Simulation summary

With HSE06, we obtain for CaGeI4 (C2/m) a calculated smallest direct gap of 3.153 eV.

Calculations on CdHgZn2Te4 (R3m) with PBEsol yield a calculated smallest direct gap of 0.220 eV.

With DD-r2SCANH, we obtain for TlHF2 (R-3m) (uniaxial strain ∥ [0001]: +0.5%) a calculated smallest direct gap of 7.703 eV.

With rMS-RPBEl, we obtain for Ca2Al2Se5 (P-3m1) a calculated smallest direct gap of 1.340 eV.

With evGW0@r2SCAN, we obtain for Mg3Hg2Se3Te2 (Cm) a calculated smallest direct gap of 1.511 eV.

Calculations on LiAlSe2 (R-3m) with PBEsol yield a calculated smallest direct gap of 2.002 eV. In the lab, LiAlSe2 (Pna21) shows a band gap of 3.6 eV (powder, optical band gap).

With AM05+SOC, we obtain for RbKS5 (Cm) (fixed RbKSe5 cell) a calculated smallest direct gap of 1.256 eV.

With LDA, we obtain for Ga2PbBr6 (R3) (-3% biaxial strain in the (0001) plane) a calculated smallest direct gap of 2.420 eV.